First-principles data

| Crystal | Space group | Method | Result | experiment |
|---|---|---|---|---|
| strontium platinum hydride Sr2PtH6 | Cmce | DFT-r2SCAN | ρ_calc 5.75 g/cm^3; signed distance to the hull of all other phases (positive above) -38 meV atom⁻¹; E_coh per atom 3.26 eV atom⁻¹ | - |
| cubic Laves phase SrRh2 | - | DFT-PBE | cell volume per atom 19 A^3/atom | - |
| Tl2CuAlF6 | Fm-3m | DFT-r2SCAN | cell volume per atom 14 A^3/atom | - |
| YNi4Cu intermetallic | P63/mmc | DFT-r2SCAN | cell volume per atom 13 A^3/atom | - |
| GaSe, doped with 10^17.6 cm⁻³ Zn, grown at 350 °C with anion share 0.75 | - | VASP (PBEsol with hybrid band edges) | log10 of the free hole concentration p in cm⁻³ 14.99; supersaturation Δμ 0.455 eV | - |
| CsCl-type HfOs | - | DFT-r2SCAN | magnetic moment 0.0 μB per atom | - |
| BaIr2Sn2 intermetallic | I4/mmm | DFT-r2SCAN | ρ_calc 10.49 g/cm^3; signed distance to the hull of all other phases (positive above) 27 meV atom⁻¹; E_coh per atom 5.03 eV atom⁻¹; Fermi-level density of states 0.27 per eV per atom | - |
| Hf2Ge3Te | Cmcm | DFT-r2SCAN | magnetic moment 0.0 μB per atom | - |
| rubidium magnesium cadmium oxide Rb4MgCdO4 | I222 | DFT-r2SCAN | ΔHf -1.5 eV atom⁻¹ | - |
| barium zinc chloride BaZnCl4 | Pnna | r2SCAN+rVV10 | cell volume per atom 28 A^3/atom | BaZnCl4 (Pbcn): volume 28.37 Å³/atom (diffraction) |
| RbKS | Pnma | an estimate of Eu²⁺'s light (r2SCAN+U ΔSCF and a learned potential's force constants, scaled to measurement) | predicted 5d → 4f emission energy Eem of Eu²⁺ 2.35 eV | - |
| H2O | Pn-3m | DFT-r2SCAN | magnetic moment 0.0 μB per atom | - |